## LaMn2Si2 (I4/mmm), +3% biaxial strain in the (001) plane, other dimensions held
PET-OMat-S (machine-learned potential) results
energy relative to the unstrained cell: 21.88 meV/atom
mean in-plane stress, positive in tension: 6.256 GPa

## LaAu (No. 63), -0.5% biaxial strain in the (001) plane
MS2 results
density of states within about 0.2 eV of the Fermi level: 0.712 states/eV per atom
mean Fermi velocity: 4.456 10⁵ m/s

## wurtzite BeO (P63mc), +2% uniaxial strain along [11-20]
DFT (PBE) results
volume: 7.1 Å³ per atom
expt.: unstrained BeO (P63mc): volume = 6.90 Å³/atom (diffraction)

## Be4SeTe3 (No. 115)
PET-OMAD-S (machine-learned potential) results
shear modulus (Hill average): 41.73 GPa
Young's modulus (Hill average): 102.5 GPa
elastic constant C11: 125.4 GPa
elastic constant C12: 21.63 GPa
elastic constant C13: 42.63 GPa
elastic constant C33: 101.7 GPa

## V2Mo11Co13 (No. 166)
DFT (PBE) results
lattice constant a: 4.760 Å
lattice constant c: 50.84 Å

## RuCoNiSi6 (No. 156)
revTPSS results
density of states within about 0.2 eV of the Fermi level: 0.346 states/eV per atom

## rocksalt GaN (No. 225)
HSE06@PBE results
calculated band gap: 1.43 eV
expt.: GaN (hexagonal, P63mc): band gap = 3.5 eV (0 K)

## CuO (No. 131), +1.5% biaxial strain in the (001) plane
DFT (LDA) results
calculated band gap: 0.00 eV

## PbRuO3 (No. 221), on the lattice of BaRuO3
hybrid DFT (HSE06) results
magnetic moment: 0.40 μB per atom

## trigonal Te (P3221)
HSE06@PBE results
calculated smallest direct gap: 0.583 eV
expt.: band gap = 0.33 eV (0 K)

## ZrHf3Si8 (No. 38)
SevenNet-l3i5 (machine-learned potential) results
remark: without LO-TO splitting
highest zone-center phonon: 411 cm⁻¹

## CaSi2 (Fm-3m)
DFT (PBEsol) results
remark: doubtful
mean Fermi velocity: 5.627 10⁵ m/s